compound & space group & system & method & remark & result & lab value \\
\hline
In$_2$O$_3$ & No. 148 & +1.5% shear strain between [11-20] and [1-100] & GGA-PBEsol & doubtful & average high-frequency dielectric constant 4.839; n$_∞$ (orientational average) 2.200 & unstrained In2O3 (Ia-3): electronic permittivity = 4.5, refractive index = 1.9985 (minimum-deviation prism) \\
α-HgS & - & - & GGA-PBEsol & doubtful & average high-frequency dielectric constant 9.203; average lattice thermal conductivity at 300 K 0.725 W/mK; lattice thermal conductivity perpendicular to the c axis at 300 K 0.604 W/mK; c-axis phonon thermal conductivity κ$_{ph}$ at T = 300 K 0.967 W/mK; directionally averaged lattice thermal conductivity at 300 K without isotope scattering 0.727 W/mK; n$_∞$ (orientational average) 3.034 & electronic permittivity = 6.25 (α, in the basal plane), refractive index = 2.85 (red, hexagonal, at 589 nm, lower of two listed values) \\
BaSrAlGa3O8 & P3 & - & GGA-PBEsol & - & average high-frequency dielectric constant 3.436; n$_∞$ (orientational average) 1.853; n$_e$ − n$_o$ -0.062 & - \\
Ag4SrPbO4 & C2 & - & r²SCAN & - & average high-frequency dielectric constant 6.104; n$_∞$ (orientational average) 2.471 & - \\
TiSiS$_4$ & No. 141 & - & GGA-PBEsol & doubtful & average high-frequency dielectric constant 13.77; n$_∞$ (orientational average) 3.710 & - \\
chalcopyrite MgSiP$_2$ & - & - & r²SCAN+D3(BJ)-ATM & - & average high-frequency dielectric constant 7.713; n$_∞$ (orientational average) 2.777 & electronic permittivity = 7.622 (single crystal, along c, ellipsometry) \\
Ba$_2$AuO$_2$Cl & No. 166 & - & N12 & - & average high-frequency dielectric constant 3.490; n$_∞$ (orientational average) 1.868; n$_e$ − n$_o$ -0.005 & - \\
Ag$_4$Cl$_3$Br & No. 121 & -0.75% uniaxial strain along [001] & GGA-PBEsol & doubtful & average high-frequency dielectric constant 4.418; n$_∞$ (orientational average) 2.102 & - \\
NaTlSeTe & No. 24 & - & r²SCAN & doubtful & average high-frequency dielectric constant 6.789; n$_∞$ (orientational average) 2.606 & - \\
AuZn$_2$AlTe$_4$ & No. 121 & - & GGA-PBEsol & doubtful: two programs disagree under PBEsol & average high-frequency dielectric constant 10.76; n$_∞$ (orientational average) 3.280 & - \\
MgZn4SeTe4 & R3m & at 4 GPa & r²SCAN+D4 & - & average high-frequency dielectric constant 6.969; n$_∞$ (orientational average) 2.640 & - \\
Ba$_4$Zr$_3$PbO$_{12}$ & No. 229 & - & GGA-PBEsol & - & average high-frequency dielectric constant 5.044; n$_∞$ (orientational average) 2.246; n$_e$ − n$_o$ 0.000 & - \\